First-principles data

PET-MAD-S 1.6+D3(BJ) (machine-learned potential) gives LiBiI4 (space group No. 74) a cell volume per atom of 37.0 Å^3/atom.

PET-OMat-S+D3(BJ) (machine-learned potential) gives β-Ag2Te (space group P21/c) a cell volume per atom of 22.0 Å^3/atom. When it is measured, the volume is 22.61 Å³/atom (diffraction).

PBEsol gives HfWCN (space group No. 156) a cell volume per atom of 11.0 Å^3/atom.

PET-OMAD-S+D3(BJ) (machine-learned potential) predicts that GaNbS2Se2 (space group Pm) has a cell volume per atom of 19.5 Å^3/atom.

r²SCAN predicts that CdP2 (space group No. 98) has a cell volume per atom of 22.4 Å^3/atom. As measured, CdP2 (Pna21) has a volume of 23.07 Å³/atom (diffraction).

RPBE gives Ca2CrWO8 (space group No. 119) a cell volume per atom of 15.4 Å^3/atom.

PBEsol predicts that Cd2ZnO3 (space group No. 164) has a cell volume per atom of 11.9 Å^3/atom.

PBE predicts that Ni2GaBi (space group No. 31) has a cell volume per atom of 16.3 Å^3/atom.

revTPSS gives trigonal Te (space group P3121) a cell volume per atom of 33.9 Å^3/atom. As measured, Te (P3121) has a volume of 33.94 Å³/atom (diffraction).

MACE-MPA-0 (machine-learned potential) predicts that Y2Pt2SnGe (space group No. 115) has a cell volume per atom of 23.8 Å^3/atom.

MACE-MPA-0+D3(BJ) (machine-learned potential) predicts that AlPO4 (space group No. 82) has a cell volume per atom of 15.4 Å^3/atom. As measured, AlPO4 (P3121) has a volume of 12.89 Å³/atom (diffraction).

r²SCAN predicts that Ga3AsP2 (space group No. 9) has a cell volume per atom of 21.0 Å^3/atom.